Calculated properties

At the B3LYP level, rutile RuO₂ shows a local spin moment on Ru of 1.05 μB.
According to PBEsol, 9R-BaRuO3 (R-3m) has a local spin moment on Ru of 0.00 μB.
According to r2SCAN-L, B2 GaRu (Pm-3m, no. 221) has a local spin moment on Ru of 0.00 μB.
According to PBE0, layered perovskite RuSr₂O₄ (I4/mmm, no. 139) has a local spin moment on Ru of 1.03 μB.
According to PBE0, Ru₃Ba₄O₁₀ (Cmce, no. 64) has a local spin moment on Ru of 1.25 μB. In experiments on it, the ordered moment is 1 μB (for Ru, roughly, the largest, on the Ru at the trimers' ends).